When PdSe2 (Pbca) is measured, the volume is 21.20 Å³/atom (diffraction). pyrite-type PdSe2 was studied in PW91, where its volume equals 20.8 Å³/atom.